PBEsol gives gallium aluminum phosphide (GaAl6P7) [R3m] a computed direct gap Eg,dir of 2.123 eV. PBEsol gives RuCo2Si4 [R-3m] an electronic density of states near the Fermi level (within about 0.2 eV) of 0.488 states/eV per atom. HSEsol gives S4Se2Ta2W [P-6m2] a computed Eg of 0.00 eV. rev-vdW-DF2 predicts that C10H10Br4N2Pt [C2/m] has a computed Eg of 0.52 eV. r2SCAN gives intermetallic MoRu4Cu [I422] (keeping the MoCo4Cu lattice) a mean nearest-neighbour distance of 2.372 angstrom and an average distance from the Ru site to its 5 nearest neighbors of 2.426 angstrom. DD-PBE0 predicts that MgB2GeO6 [R-3] (at 4 GPa) has a computed direct gap Eg,dir of 8.347 eV and an optical transition energy (median) of 16.03 eV. PBEsol gives As3Ga7N2Sb2 [R3m] an average volume per atom of 20.8 Å^3/atom. PBEsol predicts that Ba5Bi2OS [P4/mmm] has a bulk modulus K of 37 GPa. r2SCAN gives Sr2RuAlO6 [Fm-3m] (-1% biaxial strain in the (001) plane) (remark: not the ground state) a maximum local spin moment of 1.959 μ_B, a strain energy per atom of 2.792 meV atom⁻¹ and a mean in-plane stress σ∥ (positive = tensile) of -3.697 GPa. r2SCAN gives titanium iron germanide (TiFe6Ge6) [Immm] a volumetric mass density of 7.674 g/cm³, a mean nearest-neighbour distance of 2.508 angstrom, a unit-cell parameter a of 5.025 angstrom, a b of 8.093 angstrom, a lattice constant c of 8.713 angstrom and an average distance from the Ti site to its 20 nearest neighbors of 3.072 angstrom. HSE06 gives HgS4TeZn4 [Imm2] a volumetric mass density of 5.264 g/cm³, a mean nearest-neighbour distance of 2.413 angstrom, a unit-cell parameter a of 3.985 angstrom, a b of 4.014 angstrom, a lattice constant c of 28.32 angstrom and an average distance from the Hg site to its 4 nearest neighbors of 2.664 angstrom. PET-OMat-S (machine-learned potential) predicts that zirconium niobium tantalum germanide (ZrNbTa2Ge2) [P4mm] has an average volume per atom of 18.1 Å^3/atom. PET-OMAD-S (machine-learned potential) predicts that Sc8AsP3Te4 [R-3m] has a lowest zone-center optical phonon frequency (negative if imaginary) of 86.04 1/cm. M11 gives 2H-CrCuO2 a magnetization M of 0.75 Bohr magnetons per atom. r2SCAN predicts that niobium cobalt nickel silicide (Nb3CoNi2Si3) [P3m1] (keeping the V3CoNi2Si3 lattice) has a mean nearest-neighbour distance of 2.288 angstrom and an average distance from the Nb site to its 10 nearest neighbors of 2.671 angstrom. PBEsol gives titanium vanadium oxide (Ti3VO8) [Immm] (biaxially strained by -0.75% in the (100) plane) an average volume per atom of 10.1 Å^3/atom. OFR2 predicts that Al2C2NNb5 [R-3m] (remark: doubtful: it includes the strain energy of another functional's geometry) has a ΔHf of -0.73 eV/atom. HSE12s gives Mo2CrTiN4 [P-3m1] an electronic density of states near the Fermi level (within about 0.2 eV) of 0.217 states/eV per atom, a Hill shear modulus of 228.6 GPa, a VRH Young's modulus of 560.8 GPa, an elastic constant C11 of 622.4 GPa, an elastic constant C12 of 223.1 GPa and an elastic constant C13 of 145.2 GPa. HSE06 predicts that cubic perovskite F3NiTl (biaxially strained by -2% in the (110) plane) (remark: doubtful: the result may have an error that comes from the set-up or the analysis) has a maximum local spin moment of 1.792 μ_B. PBEsol predicts that intermetallic FeCoPdNi [P2/m] (biaxially strained by +0.5% in the (001) plane) has a magnetization M of 1.37 Bohr magnetons per atom. In the lab, unstrained Fe0.25Co0.25Ni0.25Pd0.25 (alloy, Fm-3m) shows a saturation moment per atom of 1.478 μB (magnetization isotherm at 50 K). r2SCAN gives rocksalt NSc (biaxially strained by +1% in the (001) plane) an average volume per atom of 11.6 Å^3/atom. Experiment gives unstrained NSc (Fm-3m) a volume of 10.94 Å³/atom (diffraction). OFR2 predicts that Cr5AlSi4 [P4/mmm] has a magnetization M of 0.97 Bohr magnetons per atom. PET-OMat-S (machine-learned potential) gives Ag2SiTe4Zn [I-4] a ΔHf of -0.20 eV/atom. r2SCAN gives Hg3S5Se3Zn5 [P3m1] (biaxially strained by -0.5% in the (0001) plane) a strain perpendicular to the (0001) plane of 0.355 %.